Crystal & Symmetry & System & Method & Remark & Result & experiment \\
\hline
CsRbTeF6 & P3 & neutral F interstitial, 27-atom cell, from the pure elements & r2SCAN & - & defect formation energy -0.99 eV & - \\
Cu$_{2}$SnSSe$_{2}$ & Cmc2$_{1}$, No. 36 & (110) face, 5.9-Å-thick slab & optPBE-vdW & - & ionization energy 5.26 eV & - \\
Pb$_{4}$SnS$_{3}$Se$_{2}$ & Cm, No. 8 & - & BEEF-vdW & - & computed band gap 0.53 eV & - \\
RhPt3 & R-3m & (11-20) surface, 8.2 Å film & mBEEF & doubtful: it includes the strain energy of another functional's geometry & surface energy 2.11 J/m2 & - \\
Cu2SbTe3 & Cc & - & PBEsol & - & elastic Debye temperature 137.4 K & - \\
LaRh2P2 & P4/nmm & (100) surface, 6.2 Å film & HSE06 & - & density of states within about 0.2 eV of the Fermi level 0.336 states/eV per atom & - \\
CuFeCoGe$_{2}$ & Pmma, No. 51 & - & LDA & doubtful: it includes the strain energy of another functional's geometry & energy of formation -0.23 eV/atom & - \\
ZrTa2Ir2Ga2 & R-3m & (10-11) surface, 3.7 Å film & LDA & - & density of states within about 0.2 eV of the Fermi level 1.065 states/eV per atom & - \\
Al6S2OSe6 & Imm2 & - & LAK & - & computed band gap 3.66 eV & - \\
TiMo2Ge6 & C222 & As substituting for Ge (next to 5 Ge, 2 Mo and 3 Ti), 1 in 24 & r²SCAN+rVV10 & - & substitution energy 0.18 eV & - \\
MgTiPd & P4/nmm, No. 129 & V$_{Ti}^{0}$ defect, 54 atoms per supercell & AM05 & - & density of states within about 0.4 eV of the Fermi level 0.673 states/eV per atom & - \\
inverse Heusler Mn$_{2}$FeAl & - & - & r2SCAN & doubtful & volume 13.4 Å³/atom & - \\
Cr3Si-type Ta$_{3}$Pt & - & Al$_{Pt}$ defect, 1 in every 8 substituted & HSE06 & - & density of states within about 0.4 eV of the Fermi level 0.598 states/eV per atom & - \\
ordered WSe$_{0.5}$Te$_{1.5}$ & Pmc2$_{1}$, No. 26 & - & r²SCAN+rVV10 & - & mean electron mass 0.49 m_e & - \\
V3SbRh12 & Im-3m & - & PBEsol & - & computed band gap 0.00 eV & - \\
Hf$_{2}$ZnIn & - & (110) film, thickness ≈ 8 Å, Ga substituted for the outermost In & PBEsol & - & density of states within about 0.2 eV of the Fermi level 0.887 states/eV per atom & - \\
tetragonal Fe2PtNiN & P4/mmm & point defect Ru_Fe, 1 in every 12 substituted & PBEsol & - & substitution energy 1.18 eV & - \\
ScNiCu & I4mm & (110) surface, 9.0 Å film & r2SCAN & - & mean distance to the nearest neighbour 2.470 Å; distance between the film's outermost nuclei 7.087 Å; shortest distance between two atoms 2.400 Å & - \\
CaNi$_{2}$Ga & C2/m, No. 12 & - & BEEF-vdW & - & density of states within about 0.4 eV of the Fermi level 0.522 states/eV per atom & - \\
VW$_{2}$ & I4/mmm, No. 139 & - & r2SCAN & - & energy of formation -0.10 eV/atom & - \\
KTiS2 & R3m & (11-20) surface, 3.5 Å film & PBEsol+DMFT & - & largest instantaneous moment of a d shell 1.596 μB & - \\
ScTi$_{7}$In$_{2}$C$_{4}$P$_{2}$ & Aem2, No. 39 & well-separated dopants & HISS & doubtful: it includes the strain energy of another functional's geometry & interaction energy of the pair (negative for attraction) -0.097 eV & - \\
La$_{2}$CuZnSi$_{2}$ & P$\bar{6}$m2, No. 187 & (11$\bar{2}$0) face, 6.2-Å-thick slab & HSE06 & doubtful: it includes the strain energy of another functional's geometry & surface energy 1.32 J/m2 & - \\
MgZn5O6 & C2/m & (100) surface, 12.8 Å film & r²SCAN+D4 & - & electron affinity 3.52 eV & - \\
RbCrSe2 & R-3m & neutral Li interstitial, 28-atom cell & LAK & - & net spin moment of the cell 22 μB; largest spin moment on one atom 3.367 μB & - \\
Zr$_{4}$CoAg & P4/mmm, No. 123 & (110) face, 6.8-Å-thick slab & PBEsol & - & mean distance to the nearest neighbour 2.758 Å; distance between the film's outermost nuclei 4.451 Å; shortest distance between two atoms 2.555 Å & - \\
Mg$_{2}$Rh$_{3}$Ge$_{2}$ & R$\bar{3}$m, No. 166 & Mg$_{Ge}^{0}$ defect, 28 atoms per supercell & r2SCAN & - & mean outward shift of the defect site's first shell of neighbours 0.047 Å; largest shift of a host atom 0.102 Å & - \\
ZnSnBi$_{2}$ & I$\bar{4}$2d, No. 122 & Pb$_{Sn}$ defect, 1 in every 8 substituted & N12 & doubtful: it includes the strain energy of another functional's geometry & substitution energy 0.42 eV & - \\
Sn$_{2}$TiO$_{4}$ & P4$_{2}$/mbc, No. 135 & Li$_{Sn}$ defect, 1 in every 8 substituted & HSE06 & - & computed widest gap near the Fermi level 1.470 eV; computed gap between filled and empty levels 0.000 eV & Sn2TiO4 (P42/mbc): optical gap 1.5 eV (roughly, the onset of the photovoltage, at an unstated temperature, by surface photovoltage spectroscopy, on a powder) \\
Co$_{5}$B$_{2}$P & Fmmm, No. 69 & Pd$_{Co}$ defect (4-fold site), 1 in every 20 substituted & SevenNet-0 (machine-learned potential) & - & substitution energy 1.47 eV & - \\
Ta3WAl12 & Immm & - & vdW-DF3-opt1 & doubtful: it includes the strain energy of another functional's geometry & energy of mixing from TaAl3 and WAl3 in the I4/mmm structure -3.504 meV/atom & - \\
orthorhombic Rb2PdPtO4 & Amm2 & (010)-oriented surface, 4.9-Å-thick slab & r2SCAN & - & mean distance to the nearest neighbour 2.141 Å; distance between the film's outermost nuclei 2.936 Å; shortest distance between two atoms 1.951 Å & - \\